Calculated properties

HgMg2S2Se [R3m]; optB88-vdW; average volume per atom: 25.2 Å3/atom
monoclinic ordered Hg₀.₅Zn₀.₅SnTe₂ [C2/m]; r2SCAN meta-GGA; wavenumber of the lowest-lying optical phonon at the Brillouin zone centre (negative if imaginary): 36.27 1/cm
tetragonal TaS₄ [P4/mcc]; DFT-LDA; computed bandgap energy: 0.00 eV
cubic IrPdZnGa [F4̄3m]; DFT-LDA; computed bandgap energy: 0.00 eV
cubic Pd₇Cd [Fm3̄m], under uniaxial strain of -2.4% in the [110] direction; DFT (PBEsol) (remark: without LO-TO splitting); maximum zone-center phonon frequency (no LO-TO splitting): 240 1/cm
monoclinic Ag₂CdGeTe₂Se₂ [C2], biaxial ε_∥ = -0.75%, (100) plane; DFT-LDA; strain energy E_s: 0.380 meV per atom; mean biaxial stress (tension positive): -0.293 GPa
rhombohedral SrCdSSe [R3m]; DFT (PBEsol); G_VRH: 21.50 GPa; Young's modulus (Voigt–Reuss–Hill average): 57.60 GPa; C11: 89.95 GPa; C12: 51.01 GPa; C13: 42.64 GPa
tetragonal SrCd₂PtPb [I4mm], keeping the SrMg₂PtPb lattice; r2SCAN meta-GGA; computed bandgap energy: 0.00 eV
orthorhombic MoRh₂Cu [Pmmm]; PET-OMat-S (machine-learned potential); average volume per atom: 13.9 Å3/atom
zincblende InP [F4̄3m]; PET-OMat-S (machine-learned potential); average volume per atom: 26.5 Å3/atom [observed: volume = 25.41 Å³/atom (diffraction)]
SrMoSe4 [I41/a]; DFT (PBEsol); formation energy: -0.71 eV atom⁻¹
SnSe2 [I-42d]; DFT-LDA (remark: doubtful: it relaxed to a cell whose proportions differ from the given one's by over 8%); average volume per atom: 28.1 Å3/atom [observed: SnSe2 (P-3m1): volume = 25.64 Å³/atom (diffraction)]
trigonal W₂CrS₄Se₂ [P3m1]; r²SCAN+rVV10; electron band mass: 1.43 mₑ
Ruddlesden-Popper Ba₂SnO₄, biaxial ε_∥ = +0.8%, (001) plane; r2SCAN meta-GGA; relative change in the (001) interplanar spacing: -0.558 %
tetragonal Ca₄AgZn [P4/mmm]; DFT-LDA; D(E) averaged from about 0.2 eV below to about 0.2 eV above E_F: 0.903 states/eV per atom
monoclinic ordered Ga₀.₈Al₀.₂ [C2/m]; r2SCAN meta-GGA; D(E) averaged from about 0.2 eV below to about 0.2 eV above E_F: 0.369 states/eV per atom
rhombohedral Ni₃Zn₃Si [R3̄m]; DFT (PBEsol) (remark: doubtful); D(E) averaged from about 0.2 eV below to about 0.2 eV above E_F: 0.495 states/eV per atom
rhombohedral ordered Sc₀.₄In₀.₂Al₀.₄N [R3̄m], biaxial ε_∥ = -3.6%, (0001) plane; r2SCAN meta-GGA; cell parameter a: 2.974 Å; lattice constant c: 38.41 Å; crystallographic density D_x: 5.567 g/cm3; nearest-neighbor distance averaged over all atoms: 2.109 Å; shortest In–neighbor distance in the first coordination shell: 2.261 Å; maximum distance from In to its first-shell neighbors: 2.261 Å
paramontroseite VO₂, shear strain of +1.8% between the [001] and [100] directions; r2SCAN meta-GGA; D(E) averaged from about 0.4 eV below to about 0.4 eV above E_F: 0.415 states/eV per atom; electron spin polarization in an energy window around E_F: 99.93 %; maximum local spin moment: 0.922 Bohr magnetons; strain energy E_s: 0.529 meV per atom; τ: 0.899 GPa
FrNS3 [R3m]; MS-B86bl (remark: doubtful: it includes the strain energy of another functional's geometry); formation energy: 0.07 eV atom⁻¹
tetragonal CuPdAs [P4/nmm], keeping the RhPdAs lattice; r²SCAN+SOC; D(E) averaged from about 0.2 eV below to about 0.2 eV above E_F: 0.483 states/eV per atom
hexagonal FrAlTe₂ [P6₃/mmc]; DFT (PBEsol) (remark: without LO-TO splitting); maximum zone-center phonon frequency (no LO-TO splitting): 300 1/cm
tetragonal Sr₂NbO₄ [I4/mmm], uniaxial [110] strain of +2%, laterally clamped; r2SCAN meta-GGA; wavenumber of the lowest-lying optical phonon at the Brillouin zone centre (negative if imaginary): 78.30 1/cm
stannite Cu₂CdSiTe₄; PET-OMAD-S (machine-learned potential) (remark: without LO-TO splitting); maximum zone-center phonon frequency (no LO-TO splitting): 346 1/cm